Computed values

Calculations on Ca$_{6}$Se$_{3}$S$_{2}$ (space group C2/m) with hybrid DFT (HSE06) yield a heat of formation of -2.01 eV/atom.
Calculations on HfSc$_{2}$C$_{2}$ (space group Immm) with DFT (PBEsol) yield a lowest optical phonon frequency at Γ (imaginary shown as negative) of 140.6 cm^-1.
With DFT (PBEsol), we obtain for Cs$_{2}$PoI$_{6}$ (space group I4/m) (+4.5% (001) biaxial strain) a V/N of 46.0 A^3/atom. When unstrained Cs2PoI6 (Fm-3m) is measured, the volume is 45.52 Å³/atom (diffraction).
Calculations on Ga2Y3N5 (space group R3m) with rMS-RPBEl yield a V/N of 15.8 A^3/atom.